DFT results

Mo3S3Se2Te (Cm) (+0.75% biaxial strain in the (001) plane) was studied in MACE-MPA-0+D3(BJ) (machine-learned potential) (remark: without LO-TO splitting), where its maximum zone-center phonon frequency (no LO-TO splitting) equals 413 cm^-1.
Within DFT-r2SCAN, HfTiZnGa intermetallic (I-4m2) is found to have a formation energy per atom of -0.36 eV atom⁻¹.
Within DFT (LDA), Hf2Nb2In (I4/mmm) is found to have a mean density of states in a window of roughly ±0.2 eV centred on EF of 0.914 states/eV per atom.
Within DFT-r2SCAN, CdHg2Zn3S6 (Pmm2) is found to have a softest optical mode frequency at q = 0 (negative if unstable) of 19.80 cm^-1, a direction-averaged lattice contribution to the thermal conductivity at 300 K of 1.766 W m-1 K-1 and an isotropic average of the lattice thermal conductivity tensor at 300 K in the absence of isotopic disorder of 1.808 W m-1 K-1.
Within DFT-HSE06, Ga3SbN2 (Cmc21) is found to have a calculated Eg of 1.35 eV.
β-cristobalite-type germanium(IV) oxide (I-42d) was studied in WC, where its volume equals 16.1 A^3/atom. Measurements on GeO2 (P42/mnm) find a volume of 9.22 Å³/atom (diffraction).
Within DFT-PBEsol, CdCN2 (cadmium carbodiimide) (R-3m) (+0.8% biaxial strain in the (11-20) plane) is found to have a volume of 13.1 A^3/atom. As measured, unstrained CdCN2 (R-3m) has a volume of 13.10 Å³/atom (diffraction).
Within DFT-r2SCAN, indium gallium antimonide (InGa2Sb3) (Pmm2) is found to have a volume of 30.9 A^3/atom.